Computed values

At the MS2 level, Ag1 Li1 O6 Ta2 (R3) shows a calculated bandgap of 2.5 eV. According to r2SCAN, InGa2N3 (P63mc) has a second-order elastic constant C33 of 350.5 GPa, a second-order elastic constant C44 of 69.86 GPa, a Poisson's ratio (Voigt–Reuss–Hill average) of 0.286, a theoretical Vickers hardness (Hv, empirical model) of 12.82 GPa, a polycrystalline longitudinal sound velocity of 6.638 km/s and a transverse wave speed cT in a polycrystalline solid of 3.631 km/s. At the PET-OMat-S (machine-learned potential) level, ZrAl2Sn (Pmm2) shows a bulk modulus B0 of 79 GPa. At the SevenNet-l3i5 (machine-learned potential) level, Mo1 N4 Ta1 W2 (P3m1) (-3.6% uniaxial deformation along [1-100]) shows an energy relative to the unstrained structure of 13.14 meV per atom and a longitudinal stress in uniaxial tension (+) or compression (−) of -11.41 GPa. According to MACE-MPA-0 (machine-learned potential), Al1 In2 N1 Sb2 (I-4m2) has a mean atomic volume of 26 Å^3/atom. According to PET-MAD-S 1.6 (machine-learned potential), rutile SnO2 (P4_2/mnm) (+0.5% isotropic strain within the (001) plane) (remark: without LO-TO splitting) has a highest Γ-point phonon frequency of 751 cm^-1. When unstrained SnO2 (rutile, P42/mnm) is measured, the highest zone-centre phonon is 779.5 cm⁻¹ (powder, 80 K, Raman spectroscopy). According to MACE-MPA-0 (machine-learned potential), filled skutterudite CeRu4P12 (P = 2 GPa) (remark: without LO-TO splitting) has a highest Γ-point phonon frequency of 419 cm^-1. At the PBEsol level, Li3CaGaTe4 (P-43m) (remark: doubtful) shows a harmonic mean of the directional hole effective masses of 0.787 mₑ. At the rev-vdW-DF2 level, B1 N1 (P-6m2) shows a bulk modulus B0 of 140 GPa. Experimentally, B1 N1 (4-coordinate) has a bulk modulus of 369 GPa. According to PBEsol, TaNbRu2Co2 (Imm2) (-1.5% uniaxial strain along [010]) has a calculated bandgap of 0.0 eV. At the GW (G0W0 from LDA) level, Cu1 Li1 O2 (C2/m) shows a calculated bandgap of 1.7 eV. At the PBEsol level, Al1 Co1 Cu1 W1 (P4mm) (+2% uniaxial deformation along [100]) shows a mean atomic volume of 13 Å^3/atom. According to SevenNet-l3i5 (machine-learned potential), ScAlSi2O7 (C2) (+1.5% biaxial strain in the (100) plane) has a mean atomic volume of 11 Å^3/atom. At the LDA level, B2 Co1 Fe1 (Amm2) (-2% uniaxial deformation along [100]) shows a magnetization M of 0.2 μB per atom. According to PBE, Ge1 O8 Sn3 (Immm) has a formation energy of -1.6 eV atom⁻¹. At the PBEsol level, Co1 Si1 Ti1 (Pnma) shows a mean atomic volume of 13 Å^3/atom.